Calculated properties

## InSb
GGA-PBEsol results
V/N: 34.7 Å^3/atom
observed: volume = 34.12 Å³/atom (diffraction)

## trigonal GeSSe (space group P3m1)
PBE+D3(BJ) results
V/N: 20.8 Å^3/atom